Calculated properties

## RhCuAg2 in Cmmm
PET-OMat-S (machine-learned potential) results
Hill shear modulus: 41.98 GPa
VRH-averaged elastic modulus E: 113.6 GPa
highest zone-center phonon frequency of the computed cell: 222.4 1/cm
mixing energy relative to RhCu3 and RhAg3 in the Cmmm structure: 76.94 meV/atom
polycrystalline Poisson's ratio ν (Hill average): 0.353
v_L (polycrystal): 4.228 km s⁻¹

## NaC in I41/acd, (110) slab, d_slab = 9.5 Å
PBEsol results
EA: 1.64 eV

## TiAl in P-3m1, (10-10) slab, d_slab = 10.2 Å
WC results
remark: doubtful: it includes the strain energy of another functional's geometry
surface formation energy: 1.61 J/m^2

## SnGeO4 in Cmmm, neutral Sn vacancy, 24-atom cell
LAK results
remark: doubtful
total magnetic moment per cell: 4 Bohr magnetons

## LiAsSe2 in C2/m
PBEsol results
cell length a: 7.689 angstrom
cell length b: 7.672 angstrom
cell parameter along the c axis: 5.567 angstrom
density ρ: 4.858 g/cm³
mean distance to the closest neighbouring atom: 2.494 angstrom
conventional unit-cell parameter β: 93.16 °

## Ga3PO7 in R3m
LDA results
cell length a: 7.843 angstrom
cell parameter along the c axis: 6.702 angstrom
experiment: a = 7.897, c = 6.757 Å (single crystal, 293 K, single-crystal XRD)

## gupeiite (Fe3Si)
WC results
net magnetization: 1.25 μB per atom
experiment: saturation moment per atom = 1.2 μB (saturation magnetization)

## AgCoO2 in R-3m, (11-20) surface, 7.1 Å film
r2SCAN results
surface formation energy: 1.70 J/m^2

## TiWGe2Si2 in F222
SevenNet-l3i5 (machine-learned potential) results
mean atomic volume: 15.0 A^3/atom

## Si2GeC in P-4m2
rSCAN results
DOS within ~0.4 eV of E_F: 0.162 states/eV per atom

## Zn2PBr in P3m1, tellurium-on-phosphorus substitution (Te(P)), 1 in every 9 substituted
r2SCAN results
substitutional energy: 0.62 eV

## Zr2O3Se in Pmm2
HSE06@PBE results
theoretical max. energy gap near E_F: 2.548 eV
theoretical energy gap between occupied and unoccupied states: 2.548 eV